Calculated properties

## cubic SrTiO₃, -4.5% uniaxial strain along [111], other dimensions held
GW (G0W0@PBE) results
calculated band gap Eg: 3.3 eV
lab value: unstrained SrTiO3 (Pm-3m): band gap = 3.2 eV (bulk)

## rock-salt BaSe in #225
GW (G0W0@PBE) results
calculated band gap Eg: 3.1 eV
lab value: band gap = 3.42 eV (NaCl type, single crystal, 2 K, indirect, X conduction band to Γ valence band)

## VSn₃S₈, ultrathin sheet, +3% biaxial strain in its plane
DFT-PBE results
calculated band gap Eg: 0.0 eV

## Cd₃Be₃SSe₅ in #156
DFT-HSE06 results
calculated band gap Eg: 2.1 eV

## SbSBr in #62
PBE0@PBE results
calculated band gap Eg: 2.9 eV
lab value: band gap = 2.22 eV (SbSI type)

## Cu3TeS3Cl in R3m, -2.4% biaxial strain in the (10-10) plane
r²SCAN0 results
calculated band gap Eg: 2.5 eV

## WO₃ in #129, -0.75% biaxial strain in the (001) plane
HSE06@PBE results
calculated band gap Eg: 2.2 eV
lab value: unstrained WO3 (monoclinic, P21/c): band gap = 2.8 eV

## KNbO3 in Amm2, +3% shear strain between [001] and [010]
PBE0@PBE results
calculated band gap Eg: 4.5 eV

## W3Mo3PtAg in Pmmm
DFT (LDA) results
calculated band gap Eg: 0.0 eV

## Na₃LiS₄ in #156, +2% biaxial strain in the (0001) plane
SCAN results
calculated band gap Eg: 1.7 eV

## ZrSnS₄ in #10, -2% uniaxial strain along [001]
r²SCAN+rVV10 results
calculated band gap Eg: 0.2 eV

## ZB GaAs
DFT-PBEsol results
remark: doubtful: the gap is so narrow that the bands may be crossed or inverted
calculated band gap Eg: 0.1 eV
lab value: band gap = 1.42 eV (sphalerite, 298 K)

## In₄SbAs₃ in #156, -1.6% biaxial strain in the (0001) plane
PBEsol0 results
calculated band gap Eg: 0.7 eV

## MgCdZnSe₃ in #156
HSE06@PBE results
calculated band gap Eg: 2.0 eV

## GeBi₄Te₇ in #164
HSE06@PBE results
calculated band gap Eg: 0.7 eV
lab value: band gap = 0.22 eV (0 K)

## pyrite-type MgTe₂, +3% biaxial strain in the (111) plane, other dimensions held
HSE06@PBE results
calculated band gap Eg: 1.8 eV

## CrTiMoN₃ in #156, on the lattice of CrTiZrN3
DFT-PBE results
calculated band gap Eg: 0.0 eV

## Mg₂AsH in #166, at 10 GPa
AM05 results
calculated band gap Eg: 0.0 eV

## CsLaBi2O7 in P4/mmm
r²SCAN+rVV10 results
calculated band gap Eg: 0.0 eV

## Al₂MnCo in #123
DFT-PBE results
calculated band gap Eg: 0.0 eV

## NaAuRe2O8 in I-4, on the lattice of CuAuRe2O8
DFT-HSE06 results
calculated band gap Eg: 2.3 eV

## L12 TiPd₃ in #221, on the lattice of FePd3
r²SCAN+rVV10 results
calculated band gap Eg: 0.0 eV

## CrSi₂ in #139
DFT-r2SCAN results
calculated band gap Eg: 0.0 eV
lab value: CrSi2 (C40, P6222): band gap = 0.35 eV (single crystal)

## MgHgSe₂ in #115
PBEsol0 results
calculated band gap Eg: 2.1 eV

## ZrSSe in P21/m
DFT (LDA) results
calculated band gap Eg: 0.2 eV
lab value: ZrSSe (P-3m1): band gap = 1.46 eV (single crystal, n-type, approximate)

## CdAlGaS4 in I-4, -3% biaxial strain in the (110) plane, other dimensions held
HSEsol results
calculated band gap Eg: 3.5 eV

## La₂NP in #166, -1% biaxial strain in the (0001) plane
PW91 results
calculated band gap Eg: 0.0 eV

## SrCaTi₂O₆ in #225
DFT (LDA) results
calculated band gap Eg: 1.8 eV

## rhombohedral BiAlO₃
HSE06@PBE results
calculated band gap Eg: 4.3 eV

## Ge₄SSe₃ in #6, +1% biaxial strain in the (001) plane, other dimensions held
WC results
calculated band gap Eg: 0.9 eV
lab value: GeS0.25Se0.75 (alloy, Pnma): band gap = 1.27 eV (nanostructure, diffuse reflectance)

## MgSnAs₂ in #160, +3% uniaxial strain along [0001]
SCAN results
calculated band gap Eg: 0.0 eV

## SrHfZn₂ in #123, -2% uniaxial strain along [001]
DFT-PBE results
calculated band gap Eg: 0.0 eV